| Formula | Symmetry | Method | Remark | Average volume per atom [Å³/atom] | expt. |
|---|---|---|---|---|---|
| K2HfH6 | P-62m, hexagonal | PBEsol | - | 12 | - |
| ScCrAs2 | R-3m | r2SCAN | - | 19 | - |
| Au3Sn2Sb2 | P-1, triclinic | PET-MAD-S 1.6 (machine-learned potential) | - | 24 | - |
| Sc2IrO6 | P42/mnm, tetragonal | r2SCAN | - | 12 | - |
| Ir2Ni3Pt9Ag2 | I4/mmm, tetragonal | PET-OMat-S (machine-learned potential) | - | 15 | - |
| silicon ditelluride | P21/c, monoclinic | r2SCAN+rVV10 | - | 34 | - |
| Zr2Ni2GaSb | I-42d, tetragonal | MACE-MPA-0 (machine-learned potential) | - | 18 | - |
| SrCrMn2F8 | Cmmm, orthorhombic | SevenNet-l3i5 (machine-learned potential) | not the ground state | 15 | - |
| Hf4S | P2/c | PBEsol | - | 21 | - |
| MgRhNiIn | F-43m, cubic | PET-OMat-S (machine-learned potential) | - | 15 | - |
| CaZn2Al2 | P4/nmm, tetragonal | PBEsol | - | 19 | - |
| ScAuSi | P-6m2, hexagonal | PBEsol | - | 17 | volume 17.42 Å³/atom (diffraction) |
| W2NbGe2Si4 | Fmm2, orthorhombic | rSCAN | - | 14 | - |
| IrNiCuAlGa2 | I4mm, tetragonal | SevenNet-0 (machine-learned potential) | doubtful: it relaxed to a cell whose proportions differ from the given one's by over 8% | 13 | - |
| In2Al2PSb2As | Cmm2, orthorhombic | HSE06 | - | 28 | - |
| Ga3Bi2SbSe6Te3 | P31m | rev-vdW-DF2 | - | 27 | - |
| V8O | P42/mnm | r2SCAN | - | 12 | - |
| La2Zn2In | P4/mbm, tetragonal | PET-OMAD-S (machine-learned potential) | - | 24 | - |
| Y3PSbAs | C2/m, monoclinic | HSE06 | - | 26 | - |
| BaMgPb | P4/nmm, tetragonal | optB88-vdW | - | 34 | - |
| antimonselite (diantimony triselenide) | - | rev-vdW-DF2 | - | 27 | volume 27.09 Å³/atom (diffraction) |
| CaLa3Pt2Si2 | Pm | PET-OMAD-S (machine-learned potential) | - | 25 | - |
| Sc6ZnTe2 | P-62m, hexagonal | r2SCAN | - | 22 | - |
| Ni2AuCu8 | C2/m | MACE-MPA-0 (machine-learned potential) | - | 12 | - |
| Na5PO4Te | P4/nmm, tetragonal | PBEsol | - | 19 | - |
| Nb6FePd | Pm-3 | r2SCAN | - | 17 | - |
| Pd2InSb | P21/c, monoclinic | r2SCAN | - | 20 | - |
| SrCuInS3 | Cmcm, orthorhombic | PET-OMat-S (machine-learned potential) | - | 21 | - |
| TiNi4 | I4/m, tetragonal | r2SCAN | - | 11 | - |
| Ga2Al3BSb4As2 | Cm, monoclinic | PBEsol | - | 25 | - |
| NbNi5 | P-1, triclinic | PET-OMat-S (machine-learned potential) | - | 12 | - |
| In3Ga3NP4As | P1, triclinic | PBEsol | - | 21 | - |